Simulation summary

Compound  Symmetry  Case  Functional  Remark  Result  measured
HfZrN  P3m1  -  r2SCAN  -  total magnetic moment per atom 0.1 μ_B/atom  -
Sn2NbCl8  C2/m  -  HSE06  -  calculated minimum direct band gap 1.56 eV  -
Rb2AgBi  Cmcm  -  r2SCAN+rVV10 shifted to the HSE06 gap  -  refractive index along the a axis at 589 nm 3.48; RI at 589 nm (along b) 4.51; index of refraction along c at a wavelength of 589 nm 4.02  -
C8H6N2O5W  P-1  -  HSE06  -  calculated minimum direct band gap 3.61 eV; calculated energy gap including spin-orbit interaction 3.52 eV; calculated lowest direct bandgap including spin-orbit interaction 3.52 eV  -
CoRh2TiO6  R3  -  r2SCAN+U shifted to the HSE06 gap  -  refractive index at 589 nm (E ⊥ c) 3.01; index of refraction along c at a wavelength of 589 nm 3.05  -
TlCuAlF6  C2  -  r2SCAN  -  me* 22.00 m_e  -
Nb3Ru3Pd2  Pmmm  99Ru Mössbauer spectrum  r2SCAN  -  average isomer shift relative to Ru metal -0.03 mm/s  -
FeNi5Pd2  I4/mmm  -  r2SCAN  -  shear modulus G 88.0 GPa; Young's modulus E 231 GPa; Poisson ratio (ν) 0.31; D_calc 9.83 g/cm3; hydrostatic bulk modulus 203 GPa; universal anisotropy index A^U 0.87  -
C4H4O4N2  P2_1/c  -  r2SCAN+rVV10  -  volume 10 Å³ per atom  volume = 10.99 Å³/atom (296 K, diffraction)
CrBr2·2H2O  C2/m  -  HSE06  -  magnitude of the largest Cr magnetic moment within atomic spheres 3.13 Bohr magnetons  -
GdTaO4  Cmc21  -  r2SCAN  -  magnitude of the Ta quadrupole coupling constant 596 MHz; highest-frequency Ta NQR line 118 MHz  -
Pt4Zn3In  I4/mmm  -  r2SCAN  -  ρ × λ (worst axis) 16.3 ×10⁻¹⁶ Ω m²  -
Ca4AuSn3  Pmm2  -  r2SCAN  -  interband contribution to ε2 at 3 eV 9.8; interband contribution to ε2 at 5 eV 6.5  -
Sr2MnFeO6  Fm-3m  -  r2SCAN+U  -  unscreened intraband plasma energy 3.23 eV; first (lowest) plasmon energy 1.52 eV; transparency window width above the plasmon energy 0.00 eV; αs (opaque sample) 66 %; light transmittance τv of a 10 nm layer 72 %; average imaginary part of the interband relative permittivity (800–2500 nm) 4.7  -
V4GaAsN2  P-6m2  -  r2SCAN  -  magnitude of the As quadrupole coupling constant 89.1 MHz; highest-frequency As NQR line 44.6 MHz; EFG Vzz (N) 0.10 ×10²¹ V/m²; (Vxx − Vyy)/Vzz at the N site 0.00; magnitude of the N quadrupole coupling constant 0.048 MHz; highest-frequency N NQR line 0.036 MHz  -
LaCuFeO4(O2)  P1  -  r2SCAN+U  -  EFG Vzz (La) 20.0 ×10²¹ V/m²; (Vxx − Vyy)/Vzz at the La site 0.54; magnitude of the La quadrupole coupling constant 99.7 MHz; highest-frequency La NQR line 20.7 MHz; EFG Vzz (Cu) -11.5 ×10²¹ V/m²; (Vxx − Vyy)/Vzz at the Cu site 0.72  -
Sr2Cu4AlGe3  P-4m2  -  r2SCAN  -  unscreened intraband plasma energy 5.35 eV; lowest unscreened intraband plasma energy over electric-field directions 4.76 eV; first (lowest) plasmon energy 13.77 eV; negative of the ratio of the real to the imaginary part of the permittivity at 633 nm 0.54; αs (opaque sample) 38 %; light transmittance τv of a 10 nm layer 39 %  -
Lu5Ge3  P63/mcm  -  r2SCAN  -  DOS at EF 0.43 per eV per atom  -
RbLaIn2Br6  R3  -  r2SCAN+rVV10  -  calculated energy gap 3.2 eV  -
Rh2MnAl  Fm-3m  -  r2SCAN  -  average Bader volume per Rh atom 19.3 Å^3; average Bader volume per Mn atom 9.9 Å^3; average Bader volume per Al atom 5.8 Å^3  -
C9H7Cl2NO  P-1  -  r2SCAN+rVV10  -  calculated energy gap 2.0 eV  -
K2CdSb(SH)S3  P-1  -  HSE06  -  calculated energy gap 3.6 eV  -
Sr6Bi3As  P2_1/c  -  r2SCAN shifted to the HSE06 gap+SOC  -  RI at 589 nm (along b) 3.27; RI at 589 nm (almost normal to the bc plane) 3.34; refractive index at 5° from [001] at a wavelength of 589 nm 3.62  -
ScGa2MoO6  C2/c  -  r2SCAN+U  -  E(VB) − E(VB−1) in the spin channel of the valence-band maximum 0.36 eV  -
PuOBr2  Immm  -  r2SCAN+rVV10  -  in-plane electron effective mass 2.3 m_e; electron density-of-states effective mass 8.0 m_e; effective density of states at the conduction band edge at 300 K 5.7e+20 cm^-3; spacing of the two lowest conduction bands in the spin channel of the CBM 0.05 eV; energy offset to the CBM of the other spin channel 1.36 eV; hole eff. mass 3.5 m_e  -
InAlCrF6  C2  -  r2SCAN+U shifted to the HSE06 gap  -  energy at which direct absorption first reaches 1 per micrometre 3.94 eV; calculated absorption onset relative to the band gap 0.11 eV; energy at which direct absorption first reaches 10 per micrometre 6.09 eV; absorption coefficient at 589 nm from direct transitions 0.00 per μm; ideal PCE at 0.5 μm absorber thickness (direct transitions only) 0.0 %  -
Ca2Ag4GaAl3  P-4m2  -  r2SCAN  -  real part of the dielectric function at 633 nm -18; ε″(633 nm) 13  -
double perovskite Ba2LuNbO6  -  -  r2SCAN  -  bulk modulus K 154 GPa  -
C12H14Cl2N2O8  P-1  -  r2SCAN+rVV10  -  second-order elastic constant C45 0.9 GPa; second-order elastic constant C46 2.1 GPa; second-order elastic constant C56 -2.5 GPa  -
CaHf2N3  Immm  -  r2SCAN  metallic, and in good metals electrons carry most of the heat  B/G 2.21; longitudinal sound velocity 5.46 km s⁻¹; transverse sound velocity 2.90 km s⁻¹; average sound velocity 3.24 km s⁻¹; ΘD 400 K; minimum lattice thermal conductivity κ_min 1.1 W/m-K  -
Sc6Pt5Ge  P2/m  -  r2SCAN  -  real part of the dielectric function at 633 nm -5.2; ε″(633 nm) 8.7  -
Tl2BaThI8  P2/m  -  r2SCAN+rVV10  -  n(Tl 6s) per atom summed over filled states 2.0; Tl 6s-band center vs. VBM (occupied states) -3.90 eV; n(Tl 6p) per atom summed over filled states 1.0; n(Ba 5p) per atom summed over filled states 6.0; Ba 5p-band center vs. VBM (occupied states) -12.77 eV; n(Th 6d) per atom summed over filled states 2.3  -